First-principles data

Task: estimate the r²SCAN+U result for Ba4Cu6NiO15Y2 (space group Cm).
Answer: relative change in magnetic moment per unit volumetric strain, (dM/M)/(dV/V) 0.47 and bulk modulus of elasticity 121 GPa

Task: estimate the r²SCAN+U result for MnNi2O6Rh (space group R3).
Answer: relative change in magnetic moment per unit volumetric strain, (dM/M)/(dV/V) 0.92 and bulk modulus of elasticity 209 GPa

Task: estimate the r²SCAN result for Fe5Rh (space group Cmmm).
Answer: relative change in magnetic moment per unit volumetric strain, (dM/M)/(dV/V) 0.47 and bulk modulus of elasticity 190 GPa

Q: What does r²SCAN give for Cu13CrGe3S16 (space group P-43n)?
A: The relative change in magnetic moment per unit volumetric strain, (dM/M)/(dV/V) is 8.05 and the bulk modulus of elasticity is 83.8 GPa.

Task: estimate the r²SCAN result for Ba4SrPt (space group Cmcm).
Answer: relative change in magnetic moment per unit volumetric strain, (dM/M)/(dV/V) -0.33 and bulk modulus of elasticity 13.0 GPa

Q: What does r²SCAN give for Y3CoNi (space group C2/m)?
A: The relative change in magnetic moment per unit volumetric strain, (dM/M)/(dV/V) is 1.87 and the bulk modulus of elasticity is 55.5 GPa.

Q: What does r²SCAN give for ZrCo2Cu (space group P4/mmm)?
A: The relative change in magnetic moment per unit volumetric strain, (dM/M)/(dV/V) is 2.71 and the bulk modulus of elasticity is 169 GPa.

Q: What does r²SCAN+rVV10 give for Mo2Se2TaTe4 (space group R3m)?
A: The relative change in magnetic moment per unit volumetric strain, (dM/M)/(dV/V) is 1.26 and the bulk modulus of elasticity is 33.6 GPa.

Q: What does r²SCAN+rVV10 give for Bi2FeTb6 (space group P-62m) (remark: 4f moments left out)?
A: The relative change in magnetic moment per unit volumetric strain, (dM/M)/(dV/V) is 0.78 and the bulk modulus of elasticity is 59.2 GPa.

Q: What does r²SCAN give for CuGeZr2 (space group P2_1/m)?
A: The relative change in magnetic moment per unit volumetric strain, (dM/M)/(dV/V) is 3.10 and the bulk modulus of elasticity is 133 GPa.

Q: What does r²SCAN give for La2MnRh2 (space group Immm)?
A: The relative change in magnetic moment per unit volumetric strain, (dM/M)/(dV/V) is 0.42 and the bulk modulus of elasticity is 82.1 GPa.

Q: What does r²SCAN give for MoPt7 (space group I4/mmm)?
A: The relative change in magnetic moment per unit volumetric strain, (dM/M)/(dV/V) is 3.26 and the bulk modulus of elasticity is 272 GPa.

Task: estimate the r²SCAN result for La2Ni4PdGa3 (space group P-4m2).
Answer: relative change in magnetic moment per unit volumetric strain, (dM/M)/(dV/V) 1.53 and bulk modulus of elasticity 109 GPa

Task: estimate the r²SCAN result for MnSi2TiY2 (space group P-4m2).
Answer: relative change in magnetic moment per unit volumetric strain, (dM/M)/(dV/V) 0.82 and bulk modulus of elasticity 87.3 GPa

Q: What does r²SCAN give for Ba4Ga3Si (space group Pmm2)?
A: The relative change in magnetic moment per unit volumetric strain, (dM/M)/(dV/V) is 0.79 and the bulk modulus of elasticity is 23.7 GPa.

Task: estimate the r²SCAN result for AlNiTi2 (space group I4/mmm).
Answer: relative change in magnetic moment per unit volumetric strain, (dM/M)/(dV/V) 1.67 and bulk modulus of elasticity 135 GPa

Task: estimate the r²SCAN result for Pd2Au (space group C2/c).
Answer: relative change in magnetic moment per unit volumetric strain, (dM/M)/(dV/V) 1.22 and bulk modulus of elasticity 170 GPa

Task: estimate the r²SCAN result for Cr6S8Y (space group R-3).
Answer: relative change in magnetic moment per unit volumetric strain, (dM/M)/(dV/V) 0.58 and bulk modulus of elasticity 65.4 GPa

Q: What does r²SCAN give for Co3MnZn (space group Cmcm)?
A: The relative change in magnetic moment per unit volumetric strain, (dM/M)/(dV/V) is 0.63 and the bulk modulus of elasticity is 160 GPa.

Q: What does r²SCAN give for Ir3RhV2 (space group Cmmm)?
A: The relative change in magnetic moment per unit volumetric strain, (dM/M)/(dV/V) is 4.52 and the bulk modulus of elasticity is 307 GPa.

Task: estimate the r²SCAN result for Co3Ge (space group Cmcm).
Answer: relative change in magnetic moment per unit volumetric strain, (dM/M)/(dV/V) 1.33 and bulk modulus of elasticity 188 GPa

Q: What does r²SCAN+U give for O13V6 (space group Fmmm)?
A: The relative change in magnetic moment per unit volumetric strain, (dM/M)/(dV/V) is 0.48 and the bulk modulus of elasticity is 174 GPa.

Q: What does r²SCAN give for Ba8Sr2Zn (space group Immm)?
A: The relative change in magnetic moment per unit volumetric strain, (dM/M)/(dV/V) is -0.08 and the bulk modulus of elasticity is 9.4 GPa.

Q: What does r²SCAN+U give for LaNiO3 (space group Imma)?
A: The relative change in magnetic moment per unit volumetric strain, (dM/M)/(dV/V) is 1.39 and the bulk modulus of elasticity is 172 GPa.
When LaNiO3 (R-3c) is measured, the bulk modulus is 188 GPa (powder, room-temperature measurement).

Q: What does r²SCAN give for LaY2 (space group P-3m1)?
A: The relative change in magnetic moment per unit volumetric strain, (dM/M)/(dV/V) is 1.81 and the bulk modulus of elasticity is 32.7 GPa.

Task: estimate the r²SCAN result for Sr2PtInO6 (space group P21/c).
Answer: relative change in magnetic moment per unit volumetric strain, (dM/M)/(dV/V) 0.38 and bulk modulus of elasticity 155 GPa

Q: What does r²SCAN give for FePt4Rh5 (space group P4/mmm)?
A: The relative change in magnetic moment per unit volumetric strain, (dM/M)/(dV/V) is 1.50 and the bulk modulus of elasticity is 261 GPa.

Task: estimate the r²SCAN result for TbCoSi (space group Pnma) (remark: 4f moments left out).
Answer: relative change in magnetic moment per unit volumetric strain, (dM/M)/(dV/V) 3.84 and bulk modulus of elasticity 91.2 GPa

Task: estimate the r²SCAN result for CoGa2Zr2 (space group C2/m).
Answer: relative change in magnetic moment per unit volumetric strain, (dM/M)/(dV/V) 4.39 and bulk modulus of elasticity 125 GPa

Task: estimate the r²SCAN result for C2Ce2W (space group P4_2/mnm).
Answer: relative change in magnetic moment per unit volumetric strain, (dM/M)/(dV/V) 5.99 and bulk modulus of elasticity 121 GPa

Q: What does r²SCAN give for EuGe3Pd (space group I4mm)?
A: The relative change in magnetic moment per unit volumetric strain, (dM/M)/(dV/V) is 0.03 and the bulk modulus of elasticity is 85.9 GPa.

Task: estimate the r²SCAN result for HfTi2Ga (space group Cmcm).
Answer: relative change in magnetic moment per unit volumetric strain, (dM/M)/(dV/V) 1.76 and bulk modulus of elasticity 119 GPa